DFT results

Task: estimate the DFT-PBEsol result for RbKNaAuF₆ in #216.
Answer: cell volume per atom 16.3 A^3/atom

Q: What does DFT-HSE06 give for SrAuBi in #187?
A: The cell volume per atom is 30.8 A^3/atom.
Experiment gives SrAuBi (P63/mmc) a volume of 28.80 Å³/atom (diffraction).

Task: estimate the r2SCAN+D3(BJ) result for C₉H₈INO₂S in #2 (at 3 GPa).
Answer: cell volume per atom 10.2 A^3/atom
In experiments on C9H8INO2S (P-1) at ambient pressure, the volume is 12.69 Å³/atom (298 K, diffraction).

Task: estimate the DFT-r2SCAN result for NbV₂Si in #40.
Answer: cell volume per atom 14.1 A^3/atom